DFT results

formula & space group & experiment & theory & result \\
\hline
monoclinic CuGaI$_4$ & P2/m & - & PBE+D3(BJ) & enthalpy of formation -0.56 eV atom⁻¹ \\
elpasolite Cs$_2$NaLuCl$_6$ & - & - & DFT (PBEsol) & average electron effective mass 1.15 mₑ \\
cubic BaZrO$_3$ & Pm$\bar{3}$m & volume 14.73 Å³/atom (diffraction) & DFT-LDA & volume per atom 14.3 Å3/atom \\
hexagonal InVC$_2$ & P6$_3$mc & - & DFT (PBE) & hole effective mass m$_h$* harmonically averaged over directions 0.691 mₑ \\